Computed values

Q: What does PET-OMAD-S+D3(BJ) (machine-learned potential) give for ScSeCl (space group Pmmn) (on the lattice of ScSCl)?
A: The shear modulus (Hill average) is 27.08 GPa, the Young's modulus (Hill average) is 69.95 GPa and the Poisson's ratio (Hill average) is 0.291.

Task: estimate the SevenNet-0 (machine-learned potential) result for SnHg3S4 (space group Pmm2).
Answer: shear modulus (Hill average) 2.81 GPa, Young's modulus (Hill average) 8.26 GPa, highest zone-centre vibration of the computed cell 249.0 cm⁻¹, energy relative to the I-42m order 1.688 meV/atom, Poisson's ratio (Hill average) 0.468 and longitudinal speed of sound in a polycrystal 2.774 km/s

Q: What does PET-OMat-S (machine-learned potential) give for La4Au3Ge (space group Pmm2)?
A: The shear modulus (Hill average) is 13.87 GPa, the Young's modulus (Hill average) is 38.62 GPa, the Poisson's ratio (Hill average) is 0.392, the longitudinal speed of sound in a polycrystal is 2.943 km/s, the transverse speed of sound in a polycrystal is 1.239 km/s and the elastic Debye temperature is 137.3 K.

Q: What does PBEsol give for RbGeBiI6 (space group P312)?
A: The shear modulus (Hill average) is 3.22 GPa, the Young's modulus (Hill average) is 8.59 GPa, the elastic constant C11 is 20.04 GPa, the elastic constant C12 is 11.34 GPa and the elastic constant C13 is 7.60 GPa.

Task: estimate the SevenNet-0 (machine-learned potential) result for CaCoPtSi2 (space group I-4m2).
Answer: shear modulus (Hill average) 38.19 GPa, Young's modulus (Hill average) 103.6 GPa, elastic constant C11 169.1 GPa, elastic constant C12 83.35 GPa, elastic constant C13 99.10 GPa and elastic constant C33 178.6 GPa

Task: estimate the PET-OMat-S (machine-learned potential) result for U2Cu4P5 (space group I4/mmm).
Answer: shear modulus (Hill average) 63.01 GPa, Young's modulus (Hill average) 161.4 GPa, elastic constant C11 216.2 GPa, elastic constant C12 71.68 GPa, elastic constant C13 93.34 GPa and elastic constant C33 162.0 GPa

Task: estimate the SevenNet-l3i5 (machine-learned potential) result for BaGa2GeO6 (space group R-3).
Answer: shear modulus (Hill average) 43.26 GPa, Young's modulus (Hill average) 113.4 GPa, elastic constant C11 228.7 GPa, elastic constant C12 86.17 GPa, elastic constant C13 36.98 GPa and elastic constant C33 151.8 GPa

Task: estimate the PET-OMAD-S (machine-learned potential) result for Li3PtPd8 (space group R-3m).
Answer: shear modulus (Hill average) 48.64 GPa, Young's modulus (Hill average) 129.5 GPa, elastic constant C11 198.5 GPa, elastic constant C12 84.50 GPa, elastic constant C13 84.70 GPa and elastic constant C33 251.7 GPa

Q: What does rev-vdW-DF2 give for BiI2 (space group C2/m)?
A: The shear modulus (Hill average) is 6.48 GPa, the Young's modulus (Hill average) is 16.68 GPa and the Poisson's ratio (Hill average) is 0.286.

Task: estimate the PET-OMat-S (machine-learned potential) result for Mo2AuSe4 (space group Fd-3m) (remark: not the ground state).
Answer: shear modulus (Hill average) 34.39 GPa, Young's modulus (Hill average) 87.71 GPa, elastic constant C11 104.2 GPa, elastic constant C12 45.51 GPa, elastic constant C44 38.23 GPa and Poisson's ratio (Hill average) 0.275

Q: What does PBEsol give for Tl2BiSbO8 (space group Immm) (remark: doubtful: the cell is unstable against strain in DFT)?
A: The shear modulus (Hill average) is 34.46 GPa, the Young's modulus (Hill average) is 94.88 GPa, the Poisson's ratio (Hill average) is 0.377, the longitudinal speed of sound in a polycrystal is 4.481 km/s, the transverse speed of sound in a polycrystal is 1.993 km/s and the elastic Debye temperature is 278.9 K.

Q: What does MACE-MPA-0 (machine-learned potential) give for Sn5Ge2C3 (space group R3m)?
A: The shear modulus (Hill average) is 11.75 GPa, the Young's modulus (Hill average) is 33.12 GPa, the elastic constant C11 is 92.85 GPa, the elastic constant C12 is 61.25 GPa, the elastic constant C13 is 40.14 GPa and the elastic constant C33 is 85.37 GPa.

Q: What does MACE-MPA-0 (machine-learned potential) give for TiIr4In3 (space group I4/mmm)?
A: The shear modulus (Hill average) is 71.75 GPa, the Young's modulus (Hill average) is 192.2 GPa, the elastic constant C11 is 279.7 GPa, the elastic constant C12 is 137.7 GPa, the elastic constant C13 is 174.7 GPa and the elastic constant C33 is 260.4 GPa.

Task: estimate the MACE-MPA-0 (machine-learned potential) result for LaPt2Zn2 (space group I4/mmm).
Answer: shear modulus (Hill average) 21.29 GPa, Young's modulus (Hill average) 59.33 GPa, elastic constant C11 114.6 GPa, elastic constant C12 67.19 GPa, elastic constant C13 86.50 GPa and elastic constant C33 140.9 GPa

As measured, BaZrO3 (Pm-3m) has a Young's modulus of 240.5 GPa (polycrystal, 96% dense, 298 K) and a Poisson's ratio of 0.31. As measured, BaZrO3 (cubic perovskite, Pm-3m) has a shear modulus of 103 GPa.
Task: estimate the PBEsol result for BaZrO3 (space group I4/mcm) (remark: doubtful: two programs disagree under PBEsol).
Answer: shear modulus (Hill average) 78.61 GPa, Young's modulus (Hill average) 202.1 GPa, elastic constant C44 54.19 GPa, Poisson's ratio (Hill average) 0.285, longitudinal speed of sound in a polycrystal 6.447 km/s and transverse speed of sound in a polycrystal 3.534 km/s

Task: estimate the LDA result for SnGeS2 (space group P4/mmm).
Answer: shear modulus (Hill average) 38.49 GPa, Young's modulus (Hill average) 97.43 GPa, elastic constant C11 117.6 GPa, elastic constant C12 75.10 GPa, elastic constant C13 14.41 GPa and elastic constant C33 180.8 GPa

Task: estimate the PET-OMAD-S (machine-learned potential) result for Pt3Cu4 (space group R3m).
Answer: shear modulus (Hill average) 74.22 GPa, Young's modulus (Hill average) 198.0 GPa, elastic constant C11 351.9 GPa, elastic constant C12 147.6 GPa, elastic constant C13 124.2 GPa and elastic constant C33 300.7 GPa

Task: estimate the MACE-MPA-0 (machine-learned potential) result for Hf2Nb3CrN6 (space group P3m1).
Answer: shear modulus (Hill average) 106.4 GPa, Young's modulus (Hill average) 283.5 GPa, elastic constant C11 413.8 GPa, elastic constant C12 200.2 GPa, elastic constant C13 232.8 GPa and elastic constant C33 374.9 GPa

Task: estimate the HISS result for ReFeRhGe (space group F-43m) (remark: doubtful: the cell is unstable against strain in DFT).
Answer: shear modulus (Hill average) 40.61 GPa, Young's modulus (Hill average) 114.7 GPa, elastic constant C11 236.7 GPa, elastic constant C12 208.8 GPa, elastic constant C44 80.05 GPa and Poisson's ratio (Hill average) 0.412

Q: What does MACE-MPA-0 (machine-learned potential) give for Eu2In6Cd (space group P-3m1)?
A: The shear modulus (Hill average) is 13.19 GPa, the Young's modulus (Hill average) is 35.46 GPa, the elastic constant C11 is 54.93 GPa, the elastic constant C12 is 28.77 GPa, the elastic constant C13 is 28.39 GPa and the elastic constant C33 is 59.61 GPa.

Q: What does PET-OMat-S (machine-learned potential) give for Ti3Nb3Au2 (space group R32)?
A: The shear modulus (Hill average) is 67.50 GPa, the Young's modulus (Hill average) is 176.8 GPa, the elastic constant C11 is 245.1 GPa, the elastic constant C12 is 101.3 GPa, the elastic constant C13 is 123.0 GPa and the elastic constant C33 is 209.3 GPa.

Q: What does PET-OMat-S (machine-learned potential) give for CaN6 (space group P21/m) (remark: doubtful: the cell is unstable against strain in DFT)?
A: The shear modulus (Hill average) is 12.76 GPa, the Young's modulus (Hill average) is 31.51 GPa, the Poisson's ratio (Hill average) is 0.235, the longitudinal speed of sound in a polycrystal is 4.152 km/s, the transverse speed of sound in a polycrystal is 2.444 km/s and the elastic Debye temperature is 336.3 K.

Experiment gives Ru (P63/mmc) a shear modulus of 172.6 GPa, a Young's modulus of 412 GPa, a Poisson's ratio of 0.25 (hcp), a longitudinal speed of sound of 6530 m/s and a transverse speed of sound of 3740 m/s (hcp).
Q: What does EAM (force field) give for Ru?
A: The shear modulus (Hill average) is 192.4 GPa, the Young's modulus (Hill average) is 506.6 GPa, the energy relative to the fcc structure is -152.2 meV/atom, the Poisson's ratio (Hill average) is 0.317, the longitudinal speed of sound in a polycrystal is 7.618 km/s and the transverse speed of sound in a polycrystal is 3.946 km/s.

Q: What does PET-OMat-S (machine-learned potential) give for TaMoAsP (space group Imm2)?
A: The shear modulus (Hill average) is 88.05 GPa, the Young's modulus (Hill average) is 228.7 GPa, the Poisson's ratio (Hill average) is 0.298, the longitudinal speed of sound in a polycrystal is 5.579 km/s, the transverse speed of sound in a polycrystal is 2.990 km/s and the elastic Debye temperature is 393.4 K.

Q: What does MACE-MPA-0 (machine-learned potential) give for Ag3ClI2 (space group Imm2)?
A: The shear modulus (Hill average) is 5.81 GPa, the Young's modulus (Hill average) is 16.23 GPa, the Poisson's ratio (Hill average) is 0.398, the longitudinal speed of sound in a polycrystal is 2.608 km/s, the transverse speed of sound in a polycrystal is 1.073 km/s and the elastic Debye temperature is 112.0 K.

Task: estimate the PET-OMat-S (machine-learned potential) result for Zr2Ti2Si3 (space group C2/m).
Answer: shear modulus (Hill average) 74.53 GPa, Young's modulus (Hill average) 187.2 GPa, Poisson's ratio (Hill average) 0.256, longitudinal speed of sound in a polycrystal 6.706 km/s, transverse speed of sound in a polycrystal 3.841 km/s and elastic Debye temperature 493.9 K

Task: estimate the PBEsol result for MnTiF6 (space group R-3).
Answer: shear modulus (Hill average) 19.32 GPa, Young's modulus (Hill average) 37.19 GPa, elastic constant C11 34.88 GPa, elastic constant C12 -16.63 GPa, elastic constant C13 9.18 GPa and elastic constant C33 52.12 GPa

Task: estimate the PET-MAD-S 1.6 (machine-learned potential) result for Ag3LaAs2 (space group P-3m1).
Answer: shear modulus (Hill average) 20.64 GPa, Young's modulus (Hill average) 56.69 GPa, elastic constant C11 142.6 GPa, elastic constant C12 63.93 GPa, elastic constant C13 45.84 GPa and elastic constant C33 94.99 GPa

Q: What does MACE-MPA-0 (machine-learned potential) give for Mo6RhPd (space group Pm-3)?
A: The shear modulus (Hill average) is 76.69 GPa, the Young's modulus (Hill average) is 209.5 GPa, the elastic constant C11 is 418.4 GPa, the elastic constant C12 is 181.9 GPa, the elastic constant C44 is 57.00 GPa and the Poisson's ratio (Hill average) is 0.366.

Task: estimate the PET-OMat-S (machine-learned potential) result for MnCo2Al (space group P4/mmm).
Answer: shear modulus (Hill average) 97.09 GPa, Young's modulus (Hill average) 247.7 GPa, highest zone-centre vibration of the computed cell 385.2 cm⁻¹, energy relative to the Fm-3m order 27.44 meV/atom, Poisson's ratio (Hill average) 0.276 and longitudinal speed of sound in a polycrystal 6.602 km/s

Q: What does PBEsol give for Sc3Ga2N5 (space group I-4m2) (same cell size and shape as In3Ga2N5)?
A: The shear modulus (Hill average) is 57.51 GPa, the Young's modulus (Hill average) is 150.1 GPa, the elastic constant C11 is 237.9 GPa, the elastic constant C12 is 44.17 GPa and the elastic constant C13 is 100.7 GPa.

Q: What does PET-MAD-S 1.6 (machine-learned potential) give for HgCu5 (space group P-62m)?
A: The shear modulus (Hill average) is 39.45 GPa, the Young's modulus (Hill average) is 106.4 GPa, the elastic constant C11 is 159.1 GPa, the elastic constant C12 is 93.23 GPa, the elastic constant C13 is 90.47 GPa and the elastic constant C33 is 191.4 GPa.